First-principles data

Formula & Symmetry & System & Functional & Remark & Result & measured \\
\hline
tetragonal Al$_{2}$ScLaO$_{6}$ & I-42m & at 1.5 GPa & MACE-MPA-0 (machine-learned potential) & - & V/N 10 Å³ per atom & - \\
hexagonal Sb & P6$_{3}$/mmc & - & PBE & - & V/N 27 Å³ per atom & volume = 25.11 Å³/atom (diffraction) \\
Ge2Si & C2/m & - & PBE & - & V/N 23 Å³ per atom & - \\
tetragonal Ti$_{5}$PbBa$_{4}$O$_{15}$ & P4/mmm & - & WC & doubtful: it includes the strain energy of another functional's geometry & E$_{form}$ -3.0 eV atom⁻¹ & - \\
orthorhombic Nb$_{2}$Se$_{5}$ & Pmm2 & - & PBEsol & - & E$_{form}$ -0.4 eV atom⁻¹ & - \\
orthorhombic HfZr$_{4}$O$_{10}$ & Immm & - & PBEsol & - & V/N 11 Å³ per atom & - \\
tetragonal PbSn$_{2}$Si & P-4m2 & - & BLYP & without LO-TO splitting & highest Γ-point phonon frequency 275 cm⁻¹ & - \\
CdCuO2 & P4/mmm & - & AM05 & - & softest optical mode frequency at q = 0 (negative if unstable) -169.8 cm⁻¹ & - \\
CrWN2 & Cm & - & AM05 & - & density of states N(E) averaged over approximately E$_{F}$ ± 0.2 eV 0.555 states/eV per atom; avg. Fermi velocity v$_{F}$ 3.753 10⁵ m/s & - \\
LiNbO3-type TiMgO$_{3}$ & - & - & r2SCAN+rVV10 & - & hole effective mass m$_{h}$* harmonically averaged over directions 1.880 m_e; Hill-averaged shear modulus G$_{H}$ 92.54 GPa; Young's modulus (Voigt–Reuss–Hill average) 237.3 GPa; elastic modulus C$_{11}$ 339.7 GPa; elastic modulus C$_{12}$ 133.5 GPa & - \\
tetragonal InSc$_{2}$YN$_{4}$ & I-4m2 & - & PET-MAD-S 1.6 (machine-learned potential) & - & Hill-averaged shear modulus G$_{H}$ 124.4 GPa; Young's modulus (Voigt–Reuss–Hill average) 304.5 GPa; elastic modulus C$_{11}$ 330.4 GPa; elastic modulus C$_{12}$ 102.0 GPa; elastic modulus C$_{13}$ 114.2 GPa; elastic modulus C$_{33}$ 329.8 GPa & - \\
In2GaAlS6 & R3 & - & HSE06@PBE & - & calculated bandgap energy 1.9 eV & - \\
tetragonal WS$_{3}$ & P4/ncc & - & PBEsol & - & calculated bandgap energy 0.9 eV & - \\
GdScTe2 & R-3m & +0.8% uniaxial strain along [1-100] & PBEsol & doubtful & density of states N(E) averaged over approximately E$_{F}$ ± 0.2 eV 1.030 states/eV per atom; near-E$_{F}$ spin polarization -45.48 % & - \\
rhombohedral NbTaLiNaO$_{6}$ & R3 & - & r2SCAN & - & V/N 11 Å³ per atom & - \\
cubic BN & Fm-3m & - & LDA & - & calculated bandgap energy 1.3 eV & BN (hexagonal, P63/mmc): band gap = 5.9 eV (direct) \\
trigonal Cu$_{2}$SSe & P3m1 & +2% biaxial strain in the (0001) plane & PBEsol & - & strain perpendicular to the (0001) plane -0.967 % & - \\
orthorhombic Ga$_{2}$B$_{2}$N$_{3}$As & Pmm2 & at 2 GPa & rev-vdW-DF2 & - & V/N 13 Å³ per atom & - \\
hexagonal WC & P-6m2 & - & r2SCAN & - & softest optical mode frequency at q = 0 (negative if unstable) 565.0 cm⁻¹ & - \\
2H-SnS2 & P-3m1 & -1.2% uniaxial strain along [1-100] & PBE+D3(BJ) & - & V/N 22 Å³ per atom & - \\
tetragonal AlCuO$_{2}$ & P4/mmm & - & PBE+D3(BJ) & - & V/N 10 Å³ per atom & AlCuO2 (R-3m): volume = 10.04 Å³/atom (diffraction) \\
hexagonal Co$_{6}$MgP$_{4}$ & P-6m2 & - & PBE & - & total magnetic moment per atom 0.0 Bohr magnetons per atom & - \\
tetragonal NbVO$_{4}$ & I-4m2 & - & PBEsol & - & density of states N(E) averaged over approximately E$_{F}$ ± 0.2 eV 0.572 states/eV per atom; near-E$_{F}$ spin polarization 89.74 %; largest local magnetic moment (spin contribution) 1.645 μ_B & - \\
cubic SnTl$_{2}$Cl$_{6}$ & Fm-3m & - & r2SCAN & doubtful & hole effective mass m$_{h}$* harmonically averaged over directions 1.584 m_e & - \\
CdI2-type PtSe$_{2}$ & - & - & r2SCAN+rVV10 & doubtful: it relaxed to a cell whose proportions differ from the given one's by over 8% & softest optical mode frequency at q = 0 (negative if unstable) 175.6 cm⁻¹ & - \\
hexagonal ZrSiC$_{2}$ & P6$_{3}$mc & - & r2SCAN & - & E$_{form}$ -0.1 eV atom⁻¹ & - \\
trigonal CrSSe & P3m1 & -4.5% biaxial strain in the (0001) plane & PBEsol & - & total magnetic moment per atom 0.7 Bohr magnetons per atom & - \\
tetragonal CuI$_{2}$ & P4$_{2}$/nmc & - & LDA & - & elastic modulus C$_{33}$ 23.91 GPa; elastic modulus C$_{44}$ 9.11 GPa; isotropic Poisson ratio (VRH) 0.360 & - \\
hexagonal Nb$_{2}$TaZrN$_{4}$ & P-6m2 & -3% uniaxial strain along [0001] & r2SCAN & - & mean strain normal to the load axis 0.648 % & - \\
tetragonal RbCs$_{2}$I$_{3}$ & I4/mmm & +3% uniaxial strain along [001] & MACE-MPA-0+D3(BJ) (machine-learned potential) & - & softest optical mode frequency at q = 0 (negative if unstable) 17.30 cm⁻¹ & - \\
orthorhombic HfGeO$_{4}$ & Cmmm & - & MACE-MPA-0 (machine-learned potential) & - & bulk modulus 195 GPa & HfGeO4 (I41/a): bulk modulus = 242 GPa \\
monoclinic Sn$_{2}$Mn$_{3}$V$_{3}$ & Pm & - & MACE-MPA-0 (machine-learned potential) & - & softest optical mode frequency at q = 0 (negative if unstable) 68.29 cm⁻¹ & - \\